Formula & Space group & Functional & Remark & Result & observed \\
\hline
Zn$_{2}$SnGeAs$_{4}$ & I$\bar{4}$ & r²SCAN & - & lattice thermal conductivity along a at 300 K by the Boltzmann equation in r2SCAN 15.52 W/(m K); lattice thermal conductivity along b at 300 K by the Boltzmann equation in r2SCAN 15.52 W/(m K); lattice thermal conductivity along c at 300 K by the Boltzmann equation in r2SCAN 16.24 W/(m K); free path beyond which half of the heat is carried at 300 K by the Boltzmann equation in r2SCAN 219.9 nm; mean lattice thermal conductivity with one isotope of each element at 300 K by the Boltzmann equation in r2SCAN 16.15 W/(m K); share of the heat-carrying phonons' scattering that is by four-phonon collisions at 300 K by the Boltzmann equation in r2SCAN 8.3 % & - \\
Lu$_{2}$WO$_{6}$ & P4$_{2}$/mnm & r²SCAN & - & lattice thermal conductivity along a at 300 K by the Boltzmann equation in r2SCAN 10.72 W/(m K); lattice thermal conductivity along b at 300 K by the Boltzmann equation in r2SCAN 10.72 W/(m K); lattice thermal conductivity along c at 300 K by the Boltzmann equation in r2SCAN 11.82 W/(m K); free path beyond which half of the heat is carried at 300 K by the Boltzmann equation in r2SCAN 40.8 nm; mean lattice thermal conductivity with one isotope of each element at 300 K by the Boltzmann equation in r2SCAN 11.13 W/(m K); share of the heat-carrying phonons' scattering that is by four-phonon collisions at 300 K by the Boltzmann equation in r2SCAN 8.0 % & - \\
CaMg$_{2}$Sb$_{2}$ & P$\bar{3}$m1 & r²SCAN & - & lattice thermal conductivity along a at 300 K by the Boltzmann equation in r2SCAN 5.54 W/(m K); lattice thermal conductivity along b at 300 K by the Boltzmann equation in r2SCAN 5.54 W/(m K); lattice thermal conductivity along c at 300 K by the Boltzmann equation in r2SCAN 4.80 W/(m K); free path beyond which half of the heat is carried at 300 K by the Boltzmann equation in r2SCAN 43.5 nm; mean lattice thermal conductivity with one isotope of each element at 300 K by the Boltzmann equation in r2SCAN 5.36 W/(m K); share of the heat-carrying phonons' scattering that is by four-phonon collisions in r2SCAN at 300 K 7 % & thermal conductivity = 4.55 W/(m K) (polycrystal, 295 K, laser flash) \\
BaSe2S & P-421m & r²SCAN+rVV10 & - & lattice thermal conductivity along a at 300 K by the Boltzmann equation in r2SCAN 1.38 W/(m K); lattice thermal conductivity along b at 300 K by the Boltzmann equation in r2SCAN 1.38 W/(m K); lattice thermal conductivity along c at 300 K by the Boltzmann equation in r2SCAN 1.33 W/(m K); free path beyond which half of the heat is carried at 300 K by the Boltzmann equation in r2SCAN 14.0 nm; mean lattice thermal conductivity with one isotope of each element at 300 K by the Boltzmann equation in r2SCAN 1.37 W/(m K); share of the heat-carrying phonons' scattering that is by four-phonon collisions at 300 K by the Boltzmann equation in r2SCAN 10.1 % & - \\
chalcopyrite CuGaS$_{2}$ & - & r²SCAN & - & lattice thermal conductivity along a at 300 K by the Boltzmann equation in r2SCAN 10.58 W/(m K); lattice thermal conductivity along b at 300 K by the Boltzmann equation in r2SCAN 10.58 W/(m K); lattice thermal conductivity along c at 300 K by the Boltzmann equation in r2SCAN 12.04 W/(m K); free path beyond which half of the heat is carried at 300 K by the Boltzmann equation in r2SCAN 217.7 nm; mean lattice thermal conductivity with one isotope of each element at 300 K by the Boltzmann equation in r2SCAN 11.14 W/(m K); share of the heat-carrying phonons' scattering that is by four-phonon collisions at 300 K by the Boltzmann equation in r2SCAN 13.7 % & thermal conductivity = 9.3 W/(m K) (295 K) \\
Nd$_{2}$O$_{3}$ & P$\bar{3}$m1 & r²SCAN & - & lattice thermal conductivity along a at 300 K by the Boltzmann equation in r2SCAN 5.47 W/(m K); lattice thermal conductivity along b at 300 K by the Boltzmann equation in r2SCAN 5.47 W/(m K); lattice thermal conductivity along c at 300 K by the Boltzmann equation in r2SCAN 5.21 W/(m K); free path beyond which half of the heat is carried at 300 K by the Boltzmann equation in r2SCAN 15.2 nm; mean lattice thermal conductivity with one isotope of each element at 300 K by the Boltzmann equation in r2SCAN 5.42 W/(m K); share of the heat-carrying phonons' scattering that is by four-phonon collisions in r2SCAN at 300 K 13.2 % & - \\
Ag2MgSiTe4 & I-42m & r²SCAN+rVV10 & - & lattice thermal conductivity along a at 300 K by the Boltzmann equation in r2SCAN 1.09 W/(m K); lattice thermal conductivity along b at 300 K by the Boltzmann equation in r2SCAN 1.09 W/(m K); lattice thermal conductivity along c at 300 K by the Boltzmann equation in r2SCAN 0.72 W/(m K); free path beyond which half of the heat is carried at 300 K by the Boltzmann equation in r2SCAN 11.4 nm; mean lattice thermal conductivity with one isotope of each element at 300 K by the Boltzmann equation in r2SCAN 0.98 W/(m K); share of the heat-carrying phonons' scattering that is by four-phonon collisions at 300 K by the Boltzmann equation in r2SCAN 28.6 % & - \\
Sr4Hf3TiO12 & P-1 & r²SCAN & - & lattice thermal conductivity along a at 300 K by the Boltzmann equation in r2SCAN 2.53 W/(m K); lattice thermal conductivity along b at 300 K by the Boltzmann equation in r2SCAN 2.63 W/(m K); lattice thermal conductivity along c at 300 K by the Boltzmann equation in r2SCAN 2.56 W/(m K); free path beyond which half of the heat is carried at 300 K by the Boltzmann equation in r2SCAN 5.0 nm; mean lattice thermal conductivity with one isotope of each element at 300 K by the Boltzmann equation in r2SCAN 2.57 W/(m K); share of the heat-carrying phonons' scattering that is by four-phonon collisions at 300 K by the Boltzmann equation in r2SCAN 16.0 % & - \\
chalcopyrite BeSiSb$_{2}$ & I$\bar{4}$2d & r²SCAN+rVV10 & - & lattice thermal conductivity along a at 300 K by the Boltzmann equation in r2SCAN 82.06 W/(m K); lattice thermal conductivity along b at 300 K by the Boltzmann equation in r2SCAN 82.06 W/(m K); lattice thermal conductivity along c at 300 K by the Boltzmann equation in r2SCAN 77.02 W/(m K); free path beyond which half of the heat is carried at 300 K by the Boltzmann equation in r2SCAN 304.3 nm; mean lattice thermal conductivity with one isotope of each element at 300 K by the Boltzmann equation in r2SCAN 89.61 W/(m K); share of the heat-carrying phonons' scattering that is by four-phonon collisions at 300 K by the Boltzmann equation in r2SCAN 18.5 % & - \\
α-NaVO$_{3}$ & C2/c & r²SCAN & - & lattice thermal conductivity along a at 300 K by the Boltzmann equation in r2SCAN 1.24 W/(m K); lattice thermal conductivity along b at 300 K by the Boltzmann equation in r2SCAN 0.98 W/(m K); lattice thermal conductivity along c at 300 K by the Boltzmann equation in r2SCAN 2.65 W/(m K); free path beyond which half of the heat is carried at 300 K by the Boltzmann equation in r2SCAN 2.8 nm; mean lattice thermal conductivity with one isotope of each element at 300 K by the Boltzmann equation in r2SCAN 1.55 W/(m K); share of the heat-carrying phonons' scattering that is by four-phonon collisions at 300 K by the Boltzmann equation in r2SCAN 35.4 % & - \\
LuBiO3 & R3c & r²SCAN & - & lattice thermal conductivity along a at 300 K by the Boltzmann equation in r2SCAN 3.47 W/(m K); lattice thermal conductivity along b at 300 K by the Boltzmann equation in r2SCAN 3.47 W/(m K); lattice thermal conductivity along c at 300 K by the Boltzmann equation in r2SCAN 3.49 W/(m K); free path beyond which half of the heat is carried at 300 K by the Boltzmann equation in r2SCAN 34.4 nm; mean lattice thermal conductivity with one isotope of each element at 300 K by the Boltzmann equation in r2SCAN 3.48 W/(m K); share of the heat-carrying phonons' scattering that is by four-phonon collisions at 300 K by the Boltzmann equation in r2SCAN 13.7 % & - \\
scheelite-type AgTcO$_{4}$ & - & r²SCAN & - & lattice thermal conductivity along a at 300 K by the Boltzmann equation in r2SCAN 0.98 W/(m K); lattice thermal conductivity along b at 300 K by the Boltzmann equation in r2SCAN 0.98 W/(m K); lattice thermal conductivity along c at 300 K by the Boltzmann equation in r2SCAN 0.85 W/(m K); free path beyond which half of the heat is carried at 300 K by the Boltzmann equation in r2SCAN 1.7 nm; mean lattice thermal conductivity with one isotope of each element at 300 K by the Boltzmann equation in r2SCAN 0.94 W/(m K); share of the heat-carrying phonons' scattering that is by four-phonon collisions at 300 K by the Boltzmann equation in r2SCAN 23.2 % & - \\
Mg$_{5}$VN$_{5}$ & Pbcm & r²SCAN & - & lattice thermal conductivity along a at 300 K by the Boltzmann equation in r2SCAN 5.16 W/(m K); lattice thermal conductivity along b at 300 K by the Boltzmann equation in r2SCAN 4.23 W/(m K); lattice thermal conductivity along c at 300 K by the Boltzmann equation in r2SCAN 5.82 W/(m K); free path beyond which half of the heat is carried at 300 K by the Boltzmann equation in r2SCAN 18.4 nm; mean lattice thermal conductivity with one isotope of each element at 300 K by the Boltzmann equation in r2SCAN 5.17 W/(m K); share of the heat-carrying phonons' scattering that is by four-phonon collisions at 300 K by the Boltzmann equation in r2SCAN 11.0 % & - \\
Bi$_{2}$SbTe$_{3}$ & P$\bar{3}$m1 & r²SCAN+D4 & without scattering by electrons; metallic, and in good metals electrons carry most of the heat; the lattice part leaves out scattering by electrons, so may be too high & lattice thermal conductivity along a at 300 K by the Boltzmann equation in r2SCAN 2.13 W/(m K); lattice thermal conductivity along b at 300 K by the Boltzmann equation in r2SCAN 2.13 W/(m K); lattice thermal conductivity along c at 300 K by the Boltzmann equation in r2SCAN 0.36 W/(m K); mean lattice thermal conductivity with one isotope of each element at 300 K by the Boltzmann equation in r2SCAN 1.55 W/(m K); lattice thermal conductivity in its best direction at 300 K by the Boltzmann equation in r2SCAN 2.13 W/(m K) & - \\
SrBAsO5 & P31 & r²SCAN & - & lattice thermal conductivity along a at 300 K by the Boltzmann equation in r2SCAN 1.86 W/(m K); lattice thermal conductivity along b at 300 K by the Boltzmann equation in r2SCAN 1.86 W/(m K); lattice thermal conductivity along c at 300 K by the Boltzmann equation in r2SCAN 3.60 W/(m K); free path beyond which half of the heat is carried at 300 K by the Boltzmann equation in r2SCAN 18.5 nm; mean lattice thermal conductivity with one isotope of each element at 300 K by the Boltzmann equation in r2SCAN 2.46 W/(m K); share of the heat-carrying phonons' scattering that is by four-phonon collisions at 300 K by the Boltzmann equation in r2SCAN 14.0 % & - \\
Si$_{2}$Te$_{3}$ & P$\bar{3}$1m & r²SCAN+rVV10 & without scattering by electrons & lattice thermal conductivity along a at 300 K by the Boltzmann equation in r2SCAN 4.55 W/(m K); lattice thermal conductivity along b at 300 K by the Boltzmann equation in r2SCAN 4.55 W/(m K); lattice thermal conductivity along c at 300 K by the Boltzmann equation in r2SCAN 0.99 W/(m K); mean lattice thermal conductivity with one isotope of each element at 300 K by the Boltzmann equation in r2SCAN 3.40 W/(m K); lattice thermal conductivity in its best direction at 300 K by the Boltzmann equation in r2SCAN 4.55 W/(m K) & - \\
Ba$_{4}$Zr$_{3}$O$_{10}$ & I4/mmm & r²SCAN & - & lattice thermal conductivity along a at 300 K by the Boltzmann equation in r2SCAN 3.58 W/(m K); lattice thermal conductivity along b at 300 K by the Boltzmann equation in r2SCAN 3.58 W/(m K); lattice thermal conductivity along c at 300 K by the Boltzmann equation in r2SCAN 2.09 W/(m K); free path beyond which half of the heat is carried at 300 K by the Boltzmann equation in r2SCAN 3.1 nm; mean lattice thermal conductivity with one isotope of each element at 300 K by the Boltzmann equation in r2SCAN 3.09 W/(m K); share of the heat-carrying phonons' scattering that is by four-phonon collisions at 300 K by the Boltzmann equation in r2SCAN 19.7 % & - \\